Simulation summary

Task: estimate the HSE06@PBE result for double perovskite strontium magnesium tungstate [I4/m].
Answer: computed E$_{g}$ 4.93 eV
Experimentally, it has an optical gap of 3.6 eV (at room temperature, from the onset of optical absorption).

Q: What does DFT (PBEsol) give for ScHf$_{3}$Al$_{12}$ [P4mm] (-3% [001] uniaxial strain)?
A: The near-Fermi-level density of states (DOS, window half-width ≈ 0.4 eV) is 0.311 states/eV per atom.

Q: What does rev-vdW-DF2 give for GeBi2Sb2Te7 [P3m1]?
A: The average volume per atom is 32.5 Å³/atom.

Q: What does DFT (PBEsol) give for Sr2NiMoO6 [Fm-3m] (-1% biaxial strain in the (001) plane)?
A: The magnetization M is 0.20 Bohr magnetons per atom.

Task: estimate the DFT (PBE) result for ZnS (zinc sulfide) [P6$_{4}$22].
Answer: computed E$_{g}$ 1.41 eV
Measurements on ZnS (phase not stated) find a band gap of 3.7 eV (298 K).

Q: What does PBE+D3(BJ) give for NbWS$_{3}$Te [Pmm2] (+2.4% [001] uniaxial strain)?
A: The energy difference ΔE with respect to the unstrained lattice is 2.849 meV atom⁻¹ and the axial stress under uniaxial loading (tensile positive) is 2.221 GPa.

Task: estimate the GFN1-xTB (tight binding) result for WSSe [P3m1] (+1.5% [11$\bar{2}$0] uniaxial strain).
Answer: direction-averaged hole mass m$_{h}$ (harmonic mean) 0.785 mₑ, energy difference ΔE with respect to the unstrained lattice 2.236 meV atom⁻¹ and axial stress under uniaxial loading (tensile positive) 2.627 GPa

Q: What does DFT (PBEsol) give for LaGe$_{2}$TaO$_{6}$ [P4/mmm]?
A: The average volume per atom is 15.3 Å³/atom.

Q: What does DFT (PBE) give for BaCuFeAs2 [F222] (on the lattice of BaAgFeAs2)?
A: The near-Fermi-level density of states (DOS, window half-width ≈ 0.4 eV) is 0.462 states/eV per atom and the largest single-site spin moment (m$_{max}$) is 2.787 μ_B.

Task: estimate the MACE-MPA-0 (machine-learned potential) result for Sn$_{5}$Ge$_{7}$ [C2] (+1.5% (010) biaxial strain).
Answer: energy difference ΔE with respect to the unstrained lattice 1.870 meV atom⁻¹ and average in-plane normal stress (+ tensile, − compressive) 0.773 GPa

Task: estimate the GW (G₀W₀@PBE) result for In$_{2}$GaAlO$_{6}$ [P$\bar{6}$m2] (-1.5% (0001) biaxial strain).
Answer: computed E$_{g}$ 3.68 eV

Task: estimate the DFT (PBEsol) result for PtSn3P2 [P1] (-0.8% biaxial strain in the (001) plane).
Answer: lattice parameter along the a axis 5.352 Å, b-axis length 5.995 Å, unit cell dimension c 8.922 Å, crystal density 7.577 g/cm3, avg. NN distance r$_{NN}$ 2.489 Å and minimum first-shell distance around Sn 2.525 Å

Q: What does GLLB-SC give for In2SeS [P-3m1] (+1% biaxial strain in the (0001) plane)?
A: The m$_{e}$* is 0.13 mₑ.

Task: estimate the DFT (PBE) result for CoAgCu$_{2}$ [C2/m] (+2% (001) biaxial strain).
Answer: lattice parameter along the a axis 8.839 Å, b-axis length 2.679 Å, unit cell dimension c 4.645 Å, crystal density 9.042 g/cm3, avg. NN distance r$_{NN}$ 2.595 Å and minimum first-shell distance around Co 2.585 Å

Task: estimate the DFT (PBE) result for sulvanite-type copper tantalum telluride.
Answer: average volume per atom 27.0 Å³/atom

Task: estimate the PET-OMat-S (machine-learned potential) result for MnFeNi$_{6}$ [Fm$\bar{3}$m].
Answer: ΔH$_{f}$ -0.11 eV atom⁻¹

Task: estimate the SevenNet-l3i5 (machine-learned potential) result for AgCu2Al2 [R3m] (remark: without LO-TO splitting).
Answer: highest-frequency Γ mode without LO–TO splitting 317 cm⁻¹

Task: estimate the r2SCAN meta-GGA result for W$_{3}$GeSn$_{5}$ [Fmm2].
Answer: near-Fermi-level density of states (DOS, window half-width ≈ 0.2 eV) 0.206 states/eV per atom

Q: What does PW91+SOC give for FeRu [P4/mmm] (+1% [100] uniaxial strain, lateral dimensions fixed) (remark: doubtful)?
A: The near-Fermi-level density of states (DOS, window half-width ≈ 0.2 eV) is 1.353 states/eV per atom and the mean magnitude of the group velocity on the Fermi surface is 4.395 10⁵ m/s.

Task: estimate the r2SCAN meta-GGA result for SnHfO$_{2}$S [P4/mmm] (pressurized to 4 GPa).
Answer: average volume per atom 16.6 Å³/atom

Q: What does DFT (PBE) give for Sc$_{2}$CO [R$\bar{3}$m]?
A: The ΔH$_{f}$ is -1.95 eV atom⁻¹.

Q: What does PET-OMAD-S (machine-learned potential) give for FeSeS [Pmn21] (remark: without LO-TO splitting)?
A: The highest-frequency Γ mode without LO–TO splitting is 399 cm⁻¹.

Task: estimate the GW (G₀W₀@PBEsol) result for zinc-blende beryllium selenide.
Answer: computed E$_{g}$ 3.64 eV
As measured, it has a band gap of 4.3 eV (adamantine, 300 K).

Q: What does DFT (PBEsol) give for Sr$_{3}$Ca$_{3}$Au$_{2}$Hg$_{2}$ [Amm2] (-1% (001) biaxial strain)?
A: The distance from strontium to the furthest atom in its first coordination sphere is 3.854 Å and the relative change in the (001) interplanar spacing is 1.024 %.

Q: What does DFT (PBEsol) give for a two-dimensional (2D) nanosheet of ZrVSe$_{2}$Te$_{2}$ (remark: doubtful)?
A: The magnetization M is 0.23 Bohr magnetons per atom.

Task: estimate the DFT (PBEsol) result for Cu$_{3}$TaAs$_{2}$I$_{2}$ [Cmm2] (-1.5% (010) biaxial strain) (remark: doubtful).
Answer: distance from copper to the furthest atom in its first coordination sphere 2.978 Å

Task: estimate the DFT (PBE) result for PbTiO$_{3}$ (lead titanate) [Pm$\bar{3}$m] (in the PbHfO$_{3}$ lattice) (remark: doubtful).
Answer: m$_{e}$* 0.78 mₑ

Q: What does r2SCAN meta-GGA give for Mn6IrNiN2 [P4/mmm] (at 2.5 GPa)?
A: The average volume per atom is 10.0 Å³/atom.

Task: estimate the DFT (PBEsol) result for wurtzite cadmium telluride (remark: without LO-TO splitting).
Answer: highest-frequency Γ mode without LO–TO splitting 145 cm⁻¹
When CdTe (F-43m) is measured, the highest zone-centre phonon is 141 cm⁻¹ (Raman scattering).

Q: What does SevenNet-l3i5+D3(BJ) (machine-learned potential) give for Mg2HfZrO6 [P4/mmm]?
A: The average volume per atom is 13.6 Å³/atom.

Q: What does DFT (PBEsol) give for Al$_{2}$CS [P3m1] (-2.4% (11$\bar{2}$0) biaxial strain)?
A: The relative change in the (11$\bar{2}$0) interplanar spacing is 1.305 %.

Q: What does DFT (PBE) give for wurtzite GaAs [P63mc] (-1.2% biaxial strain in the (0001) plane) (remark: without LO-TO splitting)?
A: The highest-frequency Γ mode without LO–TO splitting is 260 cm⁻¹.
Measurements on GaAs (P63mc) find a highest zone-centre phonon of 267 cm⁻¹ (nanostructure, Raman scattering at room temperature).